Computed values

| Formula | Symmetry | Case | Method | Remark | Electron affinity (EA) [eV] | experiment |
|---|---|---|---|---|---|---|
| SnPt2S2Te3Se | - | isolated sheet | LDA | doubtful | 4.35 | - |
| Ga3AsSb2 | I-4m2 | (100) surface, 8.5 Å film | PBE | - | 4.08 | - |
| lithium bromide | - | slab cut parallel to the (001) plane, ≈14 Å thick, Li → Ag substitution at the outermost Li sites | PBE+D3(BJ) | - | 3.73 | - |
| PbSnSeTe | #160 | (11-20) facet, thickness t = 6.6 Å | LDA | - | 4.35 | - |
| zincblende SnGe | - | (110) facet, slab thickness 6.5 Å, H-passivated | PBE+D3(BJ) | - | 3.63 | - |
| SnS | Pnma | (010) surface, 4.0 Å film | HSE06@PBE | - | 3.73 | SnS (Pnma): electron affinity 3.65 eV (single crystal, 300 K, XPS and IPES) |
| Mo3S4Se2 | - | isolated sheet | PBE | doubtful | 4.20 | - |
| platinum disulfide | #164 | isolated sheet, 1 ML | HSE06 | - | 4.35 | - |
| GaAlNP | #8 | (010) facet, thickness t = 5.2 Å | HSE06@PBE | - | 3.60 | - |
| Pb3STe2 | #164 | (10-10) facet, thickness t = 7.8 Å | PBE | - | 4.08 | - |
| beta-Si3N4 | P63/m | (0001) surface, 5.8 Å film | HSE06@PBE | - | 3.33 | Si3N4 (amorphous): electron affinity 2.1 eV |
| CdGeN2 | R3m | (11-20) surface, 8.4 Å film | PBE | - | 5.00 | - |
| MoSi3C4 | P3m1 | (11-20) surface, 6.2 Å film | PBEsol | - | 4.89 | - |
| indium(I) bromide | #63 | (010) facet, thickness t = 6.0 Å | r2SCAN | - | 2.46 | - |
| gallium phosphide | - | (110) facet, thickness t = 5.8 Å | HSE06@PBE | - | 4.82 | electron affinity 3.74 eV ((110) face, photoemission ionisation energy less the band gap) |
| corundum-type In2O3 | R-3c | (0001) surface, 9.7 Å film | HSE06@PBE | - | 4.90 | In2O3 (Ia-3): electron affinity 4.5 eV |
| CsKBr2 | #166 | (11-20) facet, thickness t = 7.4 Å | WC | - | 1.69 | - |
| molybdenum disulfide | - | isolated sheet | r2SCAN | - | 4.39 | - |
| InGa4P5 | Cm | (010) surface, 3.9 Å film | HSE06@PBE | - | 3.43 | - |
| CSi7 | R3m | (11-20) surface, 3.7 Å film | PBEsol | - | 4.52 | - |
| MgCdS2 | - | slab cut parallel to the (11-20) plane, around 8 Å thick, {110} surface in the parent cubic setting, substitutional Te on the outermost S sites | r2SCAN | - | 3.51 | - |
| InAlO3 | #161 | (11-20) facet, thickness t = 5.2 Å | PBEsol | - | 4.83 | - |
| monoclinic gallium telluride | #12 | isolated sheet, 2-layer | HSE06@PBE | - | 3.42 | - |
| BN | P-6m2 | sheet, 2 layers | r²SCAN+rVV10 | doubtful | 1.02 | BN (cubic, F-43m): electron affinity -0.3 eV |